First-principles data

formula; symmetry; system; method; result; observed
cubic BaCl2; Fm-3m; -; DFT (r2SCAN); mean atomic volume 32.9 Å³ per atom; volume = 32.95 Å³/atom (diffraction)
BiNaS₂(112̄0) surface; R3̄m; thickness t = 8.1 Å; DFT (r2SCAN); calculated E_g (direct) 2.363 eV; BiNaS2 (alloy, Fm-3m): band gap = 1.4 eV (nanostructure, optical absorption)
MgMnTi2O6; R3; neutral Ti-on-Mn antisite, 40-atom cell; DFT-PBE; "M_tot per cell 17 μB; maximum local spin moment 4.310 μB"; -
MoCoB; P-62m; -; DFT-PBE; "electronic density of states near the Fermi level (within about 0.4 eV) 0.820 states/eV per atom; spin polarisation of the electronic states near the Fermi level -5.72 %; maximum local spin moment 0.191 μB"; -